Computed values

Ni$_{2}$P$_{2}$O$_{7}$ (C2/m) / r2SCAN+U+rVV10 / formation enthalpy -2.1 eV atom⁻¹
Zr$_{6}$ZnSn (P$\bar{6}$m2) / r2SCAN / volume 22 Å^3/atom
LiSbTeO6 (P-31c) / r2SCAN / formation enthalpy -1.4 eV atom⁻¹
YPS4 (I41/acd), (101) surface / r2SCAN / specific surface energy 0.3 J/m²
inverse spinel MgIn$_{2}$O$_{4}$ (Imma) / r2SCAN / K$_{0}$ 156 GPa
Cu5O2(AsO4)2 (P-1) / r2SCAN+DMFT at 600 K, paramagnetic / largest single-axis instantaneous local moment from dynamical mean-field theory 0.94 μ_B / maximum single-axis long-lived local moment of the paramagnetic phase from DMFT 0.90 μ_B
GdV$_{2}$O$_{4}$ (I4$_{1}$/amd) / r2SCAN / ρ$_{calc}$ 6.71 g/cm3 / decomposition energy (negative if stable) 50 meV per atom / atomization energy per atom 6.45 eV atom⁻¹
La2IrO6 (P21/c) / r2SCAN / ρ$_{calc}$ 7.12 g/cm3 / decomposition energy (negative if stable) -31 meV per atom / atomization energy per atom 6.03 eV atom⁻¹
Na2BaSiS4 (I-42m) / HSE06 / calculated band-gap energy 4.0 eV
HfCoSn (P$\bar{6}$2m) / r2SCAN / volume 17 Å^3/atom
CaPd$_{5}$Ga$_{2}$ (I4/mmm), NSP calculation / r2SCAN / volume 16 Å^3/atom
Sr$_{3}$Ti$_{2}$O$_{6}$ (I4/mmm), (101) surface plane / r2SCAN / specific surface energy 1.0 J/m²
MgZn2P2 (P-4m2) / r2SCAN / net magnetic moment μ 0.0 μB/atom
Cu2BeGeS4 (I-4) / r2SCAN / volume 17 Å^3/atom
CuZnTe$_{2}$ (I$\bar{4}$2d) / r2SCAN+rVV10 / ρ$_{calc}$ 6.09 g/cm3 / decomposition energy (negative if stable) 51 meV per atom / atomization energy per atom 2.96 eV atom⁻¹ / density of states at the Fermi level 0.63 per eV per atom
TcAl (P4/mmm) / r2SCAN / largest local moment 0.64 μ_B / J$_{s}$ 0.00 T / absolute DOS spin polarization at E$_{F}$ 0.00 % / magnetic energy difference ΔE = E$_{other}$ − E$_{FM}$ (lowest-energy other order) -16 meV per magnetic atom
Ba$_{2}$GaSbS$_{5}$ (Pnma) / r2SCAN / r2SCAN high-frequency relative permittivity 5.62
Ca$_{2}$NBr (R$\bar{3}$m) / diffusion Monte Carlo on cohesion (with LDA's fixed nodes) / atomisation energy per atom calculated with diffusion QMC 4.07 eV atom⁻¹
ordered MgSe$_{0.8}$S$_{0.2}$ (I$\bar{4}$) / r2SCAN / net magnetic moment μ 0.0 μB/atom
La$_{2}$PbH$_{2}$ (I4/mmm) / r2SCAN / calculated band-gap energy 0.0 eV
Hf2Zr3In3 (Immm), (114) surface / r2SCAN / work function φ 4.2 eV
Ca$_{6}$N$_{3}$H$_{2}$Br (P$\bar{3}$m1) / diffusion Monte Carlo on cohesion (with LDA's fixed nodes, against r2SCAN) / diffusion Monte Carlo correction to the cohesive energy -0.17 eV atom⁻¹
BaEr2NiO5 (Immm) / r2SCAN+U / volume 13 Å^3/atom [experiment: volume 13.45 Å³/atom (diffraction)]
Ti$_{2}$AlB$_{6}$ (P6/mmm), (0001) surface plane / r2SCAN / specific surface energy 1.6 J/m²